Computed values

* L12 TiAl$_3$: PBEsol density of electronic states g(E) within roughly 0.2 eV on either side of the Fermi level 0.582 states/eV per atom, G$_{Hill}$ 74.72 GPa, Young's modulus (Voigt–Reuss–Hill average) 183.4 GPa, second-order elastic constant C$_{11}$ 196.7 GPa, second-order elastic constant C$_{12}$ 69.83 GPa, second-order elastic constant C$_{44}$ 83.36 GPa; vs experiment: TiAl3 (tI8, I4/mmm): shear modulus 93 GPa (polycrystal, average of single-crystal constants); TiAl3 (I4/mmm): Young's modulus 220 GPa (nanoindentation)
* Au (Fm-3m): PBEsol second-order elastic constant C$_{44}$ 36.67 GPa, Poisson's ratio (Voigt–Reuss–Hill average) 0.433, longitudinal wave speed c$_L$ in a polycrystal 3.294 km s⁻¹, S-wave velocity of the polycrystalline material 1.133 km s⁻¹, θ$_D$ from elastic constants 149.2 K; vs experiment: C44 41.5 GPa (fcc, single crystal, 298 K, adiabatic), Poisson's ratio 0.44 (293 K), longitudinal speed of sound 3240 m/s (293 K, hard-drawn), transverse speed of sound 1200 m/s (293 K, hard-drawn), Debye temperature 164 K (calorimetric, low temperature)
* wurtzite CdTe (P6$_3$mc, hexagonal), P = 2 GPa: PBEsol lattice parameter along the a axis 4.524 angstrom, lattice constant c 7.429 angstrom, calculated density 6.055 g/cc, average distance from each atom to its closest neighbor 2.775 angstrom, distance from cadmium to the closest atom in its first coordination shell 2.775 angstrom, maximum distance from Cd to its first-shell neighbors 2.778 angstrom; vs experiment: CdTe (hexagonal, P63mc) at ambient pressure: a = 4.57, c = 7.47 Å; CdTe (wurtzite, P63mc) at ambient pressure: density 5.9 g/cm³ (300 K)
* MnFeCo$_2$Pt$_2$Ni$_2$ (P4/mmm, tetragonal): AM05 density of electronic states g(E) within roughly 0.4 eV on either side of the Fermi level 1.011 states/eV per atom, spin polarization around the Fermi energy -21.32 %, largest single-site spin moment (m$_{max}$) 3.288 μ_B
* lanthanum bismuth titanium oxide (LaBiTi$_2$O$_6$) (P4/mmm, tetragonal): rSCAN density of electronic states g(E) within roughly 0.2 eV on either side of the Fermi level 0.505 states/eV per atom, spin polarization around the Fermi energy 47.61 %, largest single-site spin moment (m$_{max}$) 0.367 μ_B
* La-Cu-Al compound LaCuAl$_3$ (I4mm, tetragonal): PBE lowest Γ-point phonon frequency excluding acoustic modes (imaginary reported as negative) 104.6 cm⁻¹
* MgSiN$_2$ (R3m, rhombohedral), ε$_{biax}$ = +1.5% in the (0001) plane: PBE (remark: without LO-TO splitting) highest phonon wavenumber at q = 0 (without LO–TO splitting) 1015 cm⁻¹; vs experiment: unstrained MgSiN2 (wurtzite-derived orthorhombic, Pna21): highest zone-centre phonon 1026 cm⁻¹ (powder, Raman)
* ordered Ge$_{0.5}$Sn$_{0.5}$O (P4mm, tetragonal): HSE06@PBE calculated minimum direct band gap 2.466 eV
* NbTlAlAs2 (P-4m2): PBEsol calculated density 6.708 g/cc, average distance from each atom to its closest neighbor 2.686 angstrom, lattice parameter along the a axis 3.830 angstrom, lattice constant c 8.000 angstrom, mean Nb-site bond distance (CN = 8) 2.668 angstrom
* rubidium potassium sulfide (RbKS$_3$) (Cmc2$_1$, orthorhombic), +3% [001] uniaxial strain: LDA average volume per atom 26.0 Å^3/atom
* FeCoNi (Imm2): PBE density of electronic states g(E) within roughly 0.2 eV on either side of the Fermi level 1.133 states/eV per atom, average Fermi velocity 2.449 10⁵ m/s, spin polarization around the Fermi energy -72.42 %, largest single-site spin moment (m$_{max}$) 2.582 μ_B
* Ge7S3Se4 (R3m), R3m order with 29% unlike pairs: PBEsol calculated minimum direct band gap 0.296 eV